DFT results

crystal & space group & case & functional & remark & atomic volume [Å³ per atom] & expt. \\
\hline
Zr2Co21B6 & Fm-3m & - & SevenNet-0 (machine-learned potential) & - & 10 & volume = 10.26 Å³/atom (diffraction) \\
MgCd2SeTe2 & P3m1 & - & PET-OMat-S (machine-learned potential) & - & 33 & - \\
monoclinic W$_{3}$NbS$_{7}$Se & Pm & -1% biaxial strain in the (001) plane & GFN1-xTB (tight binding) & - & 17 & - \\
β-LiPb & Pm-3m & - & GGA-PBE & - & 23 & volume = 21.84 Å³/atom (diffraction) \\
rhombohedral ordered PbS$_{0.5}$Se$_{0.25}$Te$_{0.25}$ & R3m & -1% biaxial strain in the (0001) plane & GGA-PBE & - & 29 & - \\
monoclinic In$_{2}$Ag$_{2}$Au$_{3}$Si$_{3}$ & Pm & - & r²SCAN & - & 19 & - \\
Ba3CrO5 & I4/mcm & - & PBE+U & - & 18 & - \\
Ti3NiSi4 & Pm & - & MACE-MPA-0 (machine-learned potential) & - & 14 & - \\
spinel SnCd$_{2}$O$_{4}$ & - & - & GGA-PBE & - & 14 & SnCd2O4 (Pbam): volume = 12.51 Å³/atom (diffraction) \\
G-phase Al$_{16}$Co$_{7}$Zr$_{6}$ & - & +1% uniaxial strain along [001] & PET-MAD-S 1.6 (machine-learned potential) & - & 15 & - \\
BaSrHfTiO6 & Pmmm & +1% biaxial strain in the (100) plane & r²SCAN & - & 13 & - \\
2H-AlN & - & - & PET-OMat-S+D3(BJ) (machine-learned potential) & - & 10 & volume = 10.43 Å³/atom (diffraction) \\
trigonal GeSiCSn & P3m1 & -2.4% uniaxial strain along [11-20] & PET-OMat-S (machine-learned potential) & - & 19 & - \\
cubic GaSb & - & - & r²SCAN & - & 29 & - \\
rhombohedral ordered In$_{0.5}$Al$_{0.5}$P$_{0.5}$Sb$_{0.5}$ & R3m & -1% biaxial strain in the (0001) plane & GGA-PBE & - & 28 & - \\
monoclinic Sc$_{3}$InO$_{6}$ & Cm & +1.2% biaxial strain in the (010) plane & PET-MAD-S 1.6 (machine-learned potential) & - & 13 & - \\
Ga4PAs3 & P3m1 & at 6 GPa & PW91 & - & 22 & - \\
orthorhombic CuAgS & Cmcm & - & GGA-PBEsol & doubtful: it relaxed to a cell whose proportions differ from the given one's by over 8% & 17 & volume = 18.00 Å³/atom (diffraction) \\
dhcp Al & - & +1% biaxial strain in the (0001) plane & r²SCAN & - & 16 & unstrained Al (Fm-3m): volume = 16.41 Å³/atom (diffraction) \\
trigonal TiO$_{2}$ & P3$_{2}$21 & - & PET-OMat-S (machine-learned potential) & - & 20 & TiO2 (P42/mnm): volume = 10.41 Å³/atom (diffraction) \\
orthorhombic Ge$_{5}$Si & Imm2 & - & GFN1-xTB (tight binding) & - & 24 & - \\
trigonal SbBN$_{2}$ & P-3m1 & +3% uniaxial strain along [0001] & rev-vdW-DF2 & - & 14 & - \\
In8P3As5 & Pm & Pm order with 46% unlike pairs & GGA-PBEsol & - & 27 & - \\
cubic BaTiO3 & Pm-3m & -1.5% biaxial strain in the (110) plane & GGA-PBEsol & - & 12 & unstrained BaTiO3 (Pm-3m): volume = 12.86 Å³/atom (diffraction) \\
perovskite LuLaO$_{3}$ & - & +3% uniaxial strain along [010] & GGA-PBE & - & 15 & - \\
rhombohedral ordered In$_{0.5}$Al$_{0.5}$Te & R-3m & -2.4% uniaxial strain along [11-20] & PET-MAD-S 1.6 (machine-learned potential) & - & 28 & - \\
tetragonal BiPbPd & I4mm & - & PBE+D3(BJ) & - & 24 & - \\
rhombohedral CdGeO$_{3}$ & R-3c & -2% biaxial strain in the (0001) plane & MACE-MPA-0 (machine-learned potential) & - & 10 & unstrained CdGeO3 (C2/c): volume = 13.41 Å³/atom (diffraction) \\
rhombohedral PbSiAs$_{2}$ & R3m & - & rev-vdW-DF2 & - & 30 & - \\
orthorhombic Ta$_{3}$HfO$_{8}$ & Pmmm & - & PET-MAD-S 1.6 (machine-learned potential) & - & 12 & - \\
monoclinic Si$_{5}$C$_{3}$ & Pm & +1% uniaxial strain along [100] & GFN1-xTB (tight binding) & - & 14 & - \\
GeSi4C5 & Cm & - & GGA-PBE & - & 11 & - \\